DFT results

ScGa₂AlN₄ [Cmmm], Ti at the Ga position, 1/8 substitution
functional: DFT-r2SCAN
lattice parameter a: 6.025 Å
length of lattice vector b: 8.488 Å
c lattice constant: 3.019 Å
average nearest-neighbor distance at the 6-coordinate dopant site: 2.146 Å
relative change in volume per atom: 0.449 %

Cs₂PdBi₂ [Cmcm]
functional: DFT-HSE06
lattice parameter a: 7.892 Å
length of lattice vector b: 15.23 Å
c lattice constant: 7.054 Å
crystallographic density Dx: 6.193 g/cm³
mean nearest-neighbour (NN) spacing: 3.138 Å
shortest interatomic distance: 2.751 Å

Ti₂Co₂NiSi₄ [P3̄m1], Cu at the Co position, x_Cu = 25%
functional: DFT-r2SCAN
lattice parameter a: 3.846 Å
c lattice constant: 9.784 Å
average nearest-neighbor distance at the 8-coordinate dopant site: 2.430 Å
relative change in volume per atom: 1.639 %

thortveitite (Sc₂Si₂O₇) [C2/m]
functional: DFT-r2SCAN
lattice parameter a: 6.523 Å
length of lattice vector b: 8.519 Å
c lattice constant: 4.695 Å
experimental value: a = 6.503, b = 8.498, c = 4.682 Å (structure refinement, on the paper's own axes)

VPd3 [Pm-3m], Sr substituting for V, 1 in 8
functional: DFT-PBEsol
lattice parameter a: 3.874 Å
average nearest-neighbor distance at the 12-coordinate dopant site: 2.868 Å
relative change in volume per atom: 2.890 %

hcp Co, Ti substitutional, x_Ti = 6.25%
functional: DFT-PBEsol
remark: doubtful
lattice parameter a: 2.470 Å
c lattice constant: 3.998 Å
average nearest-neighbor distance at the 12-coordinate dopant site: 2.503 Å
relative change in volume per atom: 1.884 %

GeSiCSn [Cm], Ga substituting for Si (site 3 of 3), 16.7% Ga
functional: DFT-r2SCAN
lattice parameter a: 18.92 Å
length of lattice vector b: 3.708 Å
c lattice constant: 6.541 Å
average nearest-neighbor distance at the 2-coordinate dopant site: 2.028 Å
relative change in volume per atom: 0.899 %

Mo₃P [I4̄2m], Se at the P position, x_Se = 12.5%
functional: DFT-r2SCAN
lattice parameter a: 9.822 Å
c lattice constant: 4.834 Å
average nearest-neighbor distance at the 8-coordinate dopant site: 2.540 Å
relative change in volume per atom: 0.820 %

Ag₃Cl₅ [C2/m]
functional: DFT-r2SCAN
lattice parameter a: 11.22 Å
length of lattice vector b: 6.101 Å
c lattice constant: 7.930 Å
crystallographic density Dx: 4.290 g/cm³
mean nearest-neighbour (NN) spacing: 2.465 Å
lattice angle β of the conventional cell: 134.4 °

Hf₅Ge₃ [P6₃/mcm], Cr at the Ge position, 1/12 substitution
functional: DFT-r2SCAN
lattice parameter a: 7.944 Å
c lattice constant: 5.565 Å
average nearest-neighbor distance at the 11-coordinate dopant site: 2.846 Å
relative change in volume per atom: 0.138 %

UCu2P2O10 [C2/m], Cl substituting for O (site 4 of 4), 1 in 20
functional: DFT-PBEsol
lattice parameter a: 14.30 Å
length of lattice vector b: 5.867 Å
c lattice constant: 5.088 Å
average distance from the impurity site to its closest neighbour: 2.066 Å
relative change in volume per atom: 4.108 %

CaZnSbH [R3̄m]
functional: DFT-r2SCAN
lattice parameter a: 4.357 Å
c lattice constant: 30.58 Å

Ti₁₀Ge₃Si₃ [P6̄2m]
functional: DFT-r2SCAN
lattice parameter a: 7.496 Å
c lattice constant: 5.154 Å

Ag₅Al₃, (100) surface slab, ~9 Å thick ({103} of the parent tetragonal lattice)
functional: DFT-PBEsol
lattice parameter a: 2.958 Å
length of lattice vector b: 9.433 Å
mean nearest-neighbour (NN) spacing: 2.672 Å
distance between the outermost atomic planes: 8.568 Å

CaFePN [P4/nmm]
functional: DFT-r2SCAN
lattice parameter a: 3.646 Å
c lattice constant: 8.009 Å
crystallographic density Dx: 4.394 g/cm³
mean nearest-neighbour (NN) spacing: 1.960 Å
mean nearest-neighbor distance dNN(N): 1.647 Å

Mg₃Ru₃Ga₂B [P31m]
functional: DFT-r2SCAN
lattice parameter a: 6.801 Å
c lattice constant: 3.114 Å